First-principles data

Formula & Symmetry & System & Functional & Remark & Result & experiment \\
\hline
monoclinic AlIn₅P₄Sb₂ & Cm & - & HSE06 & - & theoretical band gap 0.7 eV & - \\
monoclinic AuGaSTe & Cc & - & r²SCAN & - & formation energy -0.4 eV/atom & - \\
trigonal Zr₃SSe₂Te₃ & P3m1 & on the lattice of Pt3SSe2Te3 & r2SCAN+rVV10 & - & density of states within about 0.2 eV of the Fermi level 0.218 states/eV per atom & - \\
triclinic Co-Ni-Pt-Cu compound Co₂Ni₃Pt₅Cu₆ & P1 & P1 order with 41% unlike pairs & BEEF-vdW & - & density of states within about 0.4 eV of the Fermi level 1.001 states/eV per atom; spin polarisation near the Fermi level -41.16 %; largest spin moment on one atom 1.789 μB & - \\
Bi2YS4Cl & C2/m & at 1.5 GPa & PBEsol & - & electron effective mass 0.23 m_e & - \\
rhombohedral La-Rh-Al compound La₂Rh₃Al & R3̄m & - & PBEsol & - & formation energy -0.8 eV/atom & - \\
Cu5PO4Te & P4/nmm & - & r²SCAN & - & electron effective mass 0.27 m_e & - \\
tetragonal Fe-Co-Rh compound FeCo₂Rh & I4/mmm & - & r²SCAN & doubtful: it includes the strain energy of another functional's geometry & energy relative to the I-4m2 structure 1.18 meV/atom & - \\
tetragonal SrVAlS₄ (strontium vanadium aluminum sulfide) & P4/nbm & - & PBEsol & - & elastic constant C44 9.78 GPa; largest spin moment on one atom 1.678 μB; Poisson's ratio (Hill average) 0.310; longitudinal speed of sound in a polycrystal 4.408 km/s; transverse speed of sound in a polycrystal 2.312 km/s; elastic Debye temperature 270.9 K & - \\
trigonal PbV₂O₆ (lead metavanadate) & P3̄1m & - & HSE06 & - & theoretical band gap 1.3 eV & PbV2O6 (Pnma): band gap 2.6 eV \\
trigonal Cd₅NiO₆ (cadmium nickel oxide) & P31m & - & r²SCAN & - & density of states within about 0.4 eV of the Fermi level 0.207 states/eV per atom; spin polarisation near the Fermi level -81.37 %; largest spin moment on one atom 1.735 μB & - \\
cubic Fe₆Ga₂N (iron gallium nitride) & Fm3̄m & - & PBEsol & doubtful: the cell is unstable against strain in DFT & longitudinal speed of sound in a polycrystal 6.294 km/s; transverse speed of sound in a polycrystal 3.013 km/s; elastic Debye temperature 459.5 K & - \\
trigonal Ca₂TeF₂ & P3̄m1 & -1% biaxial strain in the (11-20) plane & HSE06 & doubtful & hole mass (harmonic mean over directions) 0.583 m_e & - \\
rhombohedral SrPbSSe & R3m & - & LDA+U & - & electron effective mass 0.22 m_e & - \\
MgRuCuZn & Pmmm & +3.6% biaxial strain in the (001) plane & r²SCAN & - & longest distance from Zn to its first shell of neighbours 2.850 Å; strain normal to the (001) plane -3.195 % & - \\
tetragonal MgCu₂I₄ (magnesium copper iodide) & I4̄2m & - & PBEsol & - & lowest optical phonon at the zone centre (negative if imaginary) 48.08 cm⁻¹; mean electronic relative permittivity 5.117; long-wavelength refractive index (mean over directions) 2.262 & - \\